ditantalum pentoxide in Pmm2, #25 by DFT-PBEsol → theoretical energy gap 2.0 eV; vs observed: Ta2O5 (phase not stated): band gap 3.9 eV
CuScSbCl in R3m, #160 by HSEsol → theoretical energy gap 0.0 eV
arsenous iodide in P63, #173, on the lattice of PI3 by HSE06@PBE → theoretical energy gap 2.7 eV; vs observed: unstrained AsI3 (R-3): band gap 2.54 eV (single crystal, linear extrapolation to 0 K)
ordered Hg0.5Zn0.5S0.75Se0.25 in P3m1, #156, -1.2% biaxial strain in the (11-20) plane by DFT-PBE → theoretical energy gap 0.0 eV
ordered SnS0.25Se0.375Te0.375 in Pmm2, #25 by HSE06@PBE (remark: doubtful: the gap is so narrow that the bands may be crossed or inverted) → theoretical energy gap 0.1 eV
TaSF2 in P4/mmm, +2% biaxial strain in the (001) plane by DFT-r2SCAN → theoretical energy gap 0.0 eV
InGa3TeSe3 in P3m1, at 1.5 GPa by DFT (LDA) → theoretical energy gap 0.0 eV
TiNb4Ru5 intermetallic in P4/mmm, #123 by DFT-r2SCAN → theoretical energy gap 0.0 eV
ZrTiTa2Si4 in Pmm2 by AM05 → theoretical energy gap 0.0 eV
AgGaS2 in R3m by WC → theoretical energy gap 0.6 eV; vs observed: AgGaS2 (I-42d): band gap 2.67 eV (powder, UV-visible diffuse reflectance)
Li2PNbS6 in R3 by PBE+D3(BJ) → theoretical energy gap 0.7 eV
ordered PtS0.5Se1.5 in P2/m, #10 by LAK → theoretical energy gap 0.3 eV
In3AlSbP3 in Pmm2 by DFT-HSE06 → theoretical energy gap 1.0 eV
GaAl2Sb3 (gallium aluminum antimonide) in Imm2, #44 by PBE0@PBE → theoretical energy gap 1.9 eV
alpha-lithium aluminium oxide in R-3m, #166, -0.5% uniaxial strain along [0001] by GW (G₀W₀@PBE) → theoretical energy gap 9.3 eV
K2CrO4 in Cmcm, on the lattice of Ag2CrO4 by HSEsol → theoretical energy gap 4.4 eV
D019 V3Sn by MS2 → theoretical energy gap 0.0 eV; vs observed: V3Sn (A15, Pm-3n): band gap 0 eV (a metal, no gap)
TiSi in Fm-3m by DFT (LDA) → theoretical energy gap 0.0 eV; vs observed: TiSi (Pnma): band gap 0 eV (metallic, no gap)
Pt5Ni3 intermetallic in Cmm2, #35 by DFT (LDA) → theoretical energy gap 0.0 eV
Mo6PbS8 in R-3 by DFT (LDA) → theoretical energy gap 0.0 eV
titanium(III) nitride, +0.5% uniaxial strain along [001] by DFT (LDA) → theoretical energy gap 0.0 eV; vs observed: unstrained TiN (rock-salt (B1), Fm-3m): band gap 0 eV (a metal, no gap)
ordered Sn0.5Si1.5GeC in Cm, #8, +0.5% biaxial strain in the (001) plane by DFT (LDA) → theoretical energy gap 0.0 eV
1T-hafnium(IV) selenide in P-3m1, #164, +3% shear strain between [11-20] and [0001] by GW (G₀W₀@PBE) → theoretical energy gap 0.9 eV; vs observed: HfSe2 (P-3m1): band gap 1.13 eV (n-type)
Ti4HgPbC2 (titanium mercury lead carbide) in P-6m2, #187, -1% biaxial strain in the (11-20) plane by DFT-PBEsol → theoretical energy gap 0.0 eV